Simulation summary

| Crystal | Space group | experiment | Functional | Result |
|---|---|---|---|---|
| Ta6W5Ga | Immm | - | DFT-r2SCAN | electronic density of states N(EF) with SO coupling 0.63 per eV per atom |
| Y2MgNiO6 | R-3, #148 | - | r²SCAN+U | electron DOS effective mass 5.9 m0; effective density of states in the conduction band at room temperature 3.6e+20 cm⁻³; energy separation between the two lowest conduction bands 0.30 eV; hole effective mass mh* 1.5 m0; valence-band density-of-states effective mass 1.7 m0; VB effective density of states at room temperature 5.3e+19 cm⁻³ |
| NbW3Mo2 | Imma, #74 | - | DFT-r2SCAN | electronic density of states N(EF) with SO coupling 0.40 per eV per atom |
| LaAu2In | P63/mmc, #194 | - | DFT-r2SCAN | average Bader volume per La atom 21.7 Å³; average Bader volume per Au atom 25.4 Å³; average Bader volume per In atom 22.9 Å³ |
| Sr3Co2Ni4P6 | Immm, #71 | - | DFT-r2SCAN | magnitude of the Ni quadrupole coupling constant 4.54 MHz; highest nuclear quadrupole resonance frequency of nickel 2.36 MHz |
| HfTiCu2Ge4 | P4mm, #99 | - | DFT-r2SCAN | electronic DOS at the Fermi energy 0.44 per eV per atom |
| copper(II) hexafluorotitanate | P-1, #2 | - | DFT-r2SCAN | ΔE to next VB (same spin) 0.82 eV |
| Th3Si2 | P4/mbm, #127 | - | DFT-r2SCAN | elastic constant C11 163 GPa; elastic constant C12 47.2 GPa; elastic constant C13 69.2 GPa; elastic constant C33 134 GPa; elastic constant C44 69.2 GPa; elastic constant C66 41.2 GPa |
| lepidocrocite (FeO2H) | Cmcm | - | DFT-HSE06 | computed minimum direct band gap 3.25 eV |
| C12H10Cl2N2 | P-1 | - | r²SCAN+rVV10 | shortest C–H distance 1.08 Å; shortest C–N distance 1.31 Å; shortest C–C bond length 1.37 Å; shortest C–Cl distance 1.73 Å |
| Ra2GdTaO6 | Fm-3m, #225 | - | DFT-r2SCAN | highest nuclear quadrupole resonance frequency of oxygen 0.072 MHz |
| Pb2FeO5 | Cmcm, #63 | - | r²SCAN+U | electronic density of states N(EF) with SO coupling 0.27 per eV per atom |
| BiNiIO6 | P-31c, #163 | - | r²SCAN shifted to the HSE06 gap | n(E ⊥ c) at 589 nm 2.28; n (E ∥ c, λ = 589 nm) 2.23 |
| ScFe2P2 | I4/mmm | - | DFT-r2SCAN | interband contribution to ε2 at 3 eV 10; interband contribution to ε2 at 5 eV 9.3 |
| SbClF8 | P-1, #2 | - | r²SCAN+rVV10 | formation energy from the elements -1.81 eV/atom |
| Sc2FePd | P4/mmm, #123 | - | DFT-r2SCAN | atomic volume 17.1 Å³/atom |
| NiCuSn | P42/mmc, #131 | - | DFT-r2SCAN | ħω_p (intraband, unscreened) 6.06 eV; minimum unscreened ħω_p over polarizations 5.05 eV; energy of the lowest-lying plasmon 14.04 eV; solar absorptance of an opaque sample 39 %; T_vis of a 10 nm film 31 %; hyperbolic spectral bandwidth Δ(ħω) 0.00 eV |
| C30H16CuN6O2 | P-1, #2 | - | r²SCAN+rVV10 | computed minimum direct band gap 0.30 eV |
| Na2B29 | Imm2 | - | DFT-r2SCAN | ħω_p (intraband, unscreened) 1.94 eV; minimum unscreened ħω_p over polarizations 1.50 eV; solar absorptance of an opaque sample 73 %; T_vis of a 10 nm film 67 %; hyperbolic spectral bandwidth Δ(ħω) 0.21 eV; ⟨ε2^inter⟩ (800–2500 nm) 3.9 |
| Ca3Zn4Ge4 | Immm | - | DFT-r2SCAN | average Bader volume per Ca atom 13.9 Å³; average Bader volume per Zn atom 16.7 Å³; average Bader volume per Ge atom 26.5 Å³ |
| Rb3AuF7 | P4/mbm, #127 | - | DFT-r2SCAN | formation energy from the elements -2.19 eV/atom |
| 2H epsilon-gallium monoselenide | - | smallest direct gap = 2.02 eV (2H epsilon layered hexagonal, 300 K, optical absorption), band gap = 2.0 eV (300 K) | GW (G₀W₀@r²SCAN) | computed minimum direct band gap 2.18 eV; Z(VBM) 0.78; Z_CBM 0.80; computed band-gap energy (incl. SOC) 2.16 eV; computed SOC-corrected minimum direct gap 2.16 eV |
| BaSr2Mg2In2 | R-3m | - | DFT-r2SCAN | computed energy band gap 0.00 eV |
| CaNi2F6 | P-31m, #162 | - | r²SCAN+U shifted to the HSE06 gap | long-wavelength limit of the optical refractive index n∞ 1.49; clamped-ion dielectric permittivity ε(∞) 2.23; optical constant n at 589 nm 1.50; long-wavelength birefringence 0.015; double refraction for 589 nm light 0.015; Abbe number 80 |
| La8PtAs3Te4 | R-3m, #166 | - | r²SCAN+rVV10 | unscreened plasma frequency 1.99 eV; r.m.s. Fermi speed 3.62 ×10⁵ m/s; λ × ρ0 49.6 ×10⁻¹⁶ Ω m²; minimum unscreened plasma frequency 1.96 eV; largest intraband plasma frequency 2.05 eV; product of resistivity and electron mean free path along the most favourable axis 45.4 ×10⁻¹⁶ Ω m² |
| CsAl3(Se2O5)3(SeO3)2 | P-62c, #190 | - | DFT-r2SCAN | Bader partial charge averaged over Cs sites 0.93 e; Bader partial charge averaged over Al sites 2.61 e; Bader partial charge averaged over Se sites 2.10 e; Bader partial charge averaged over O sites -1.22 e |
| Rh2AgB | P-3m1, #164 | - | DFT-r2SCAN | shortest Rh–B distance 2.09 Å; shortest Rh–Ag distance 2.84 Å |
| Y2Ru3Rh | R-3m | - | DFT-r2SCAN | Rh-site Vzz -6.86 ×10²¹ V/m²; rhodium electric field gradient (EFG) asymmetry parameter 0.00 |
| Ag7CoF12 | P-1, #2 | - | r²SCAN+U | Curie transition temperature 23 K; MFA critical temperature Tc 106 K; Curie–Weiss θ -70 K; bandwidth of spin-wave excitations 40 meV |
| ferrous dihydrogen pyrophosphate | C2/c, #15 | - | r²SCAN+U | atomic volume 10.5 Å³/atom |
| lutetium tetraboride | P4/mbm, #127 | - | DFT-r2SCAN | interband contribution to ε2 at 3 eV 8.3; interband contribution to ε2 at 5 eV 9.0 |
| MoFe14Ge | Cmmm, #65 | - | DFT-r2SCAN | Bader partial charge averaged over Mo sites 0.27 e; Bader partial charge averaged over Fe sites 0.01 e; Bader partial charge averaged over Ge sites -0.47 e |